{"formula": "LaCo3NiB4", "sg": "P2", "xc": "PBE", "density ρ [g/cc]": 7.14, "signed distance to the hull of all other phases (positive above) [meV per atom]": 26, "crystal binding energy relative to isolated atoms [eV per atom]": 5.88, "DOS at the Fermi level [per eV per atom]": 0.65}
{"formula": "Sm3MgC", "sg": "Pm-3m", "xc": "PBEsol", "Hubbard-I promotion energy of an f electron into empty conduction states [eV]": 5.0}
{"formula": "NaB3O5", "sg": "Cc", "xc": "PBE", "cell volume per atom [Å^3/atom]": 13.3, "expt.": "NaB3O5 (P21/c): volume = 11.12 Å³/atom (diffraction)"}
{"formula": "Li2CrMn3As3", "sg": "C2/c", "xc": "r2SCAN", "formation energy [eV per atom]": -0.55}
{"formula": "Ti3Zn2B5", "sg": "R-3m", "xc": "PBE", "density ρ [g/cc]": 5.14, "signed distance to the hull of all other phases (positive above) [meV per atom]": 42, "crystal binding energy relative to isolated atoms [eV per atom]": 5.73, "DOS at the Fermi level [per eV per atom]": 0.28}
{"formula": "LiMnCo2", "sg": "Fm-3m", "xc": "r2SCAN+rVV10", "density ρ [g/cc]": 6.78, "crystal binding energy relative to isolated atoms [eV per atom]": 3.48, "DOS at the Fermi level [per eV per atom]": 0.83}
{"formula": "HBO2", "sg": "P212121", "xc": "mBJ", "computed E_g^dir − E_g (mBJ) [eV]": 0.00}
{"formula": "defect pyrochlore KTaO3", "xc": "G0W0 with the Bethe-Salpeter equation (from r2SCAN)", "remark": "estimated for the indirect exciton, with the direct one at 5.04 eV", "computed E_g^opt (G0W0+BSE) [eV]": 4.68, "expt.": "band gap = 4.6 eV (powder)"}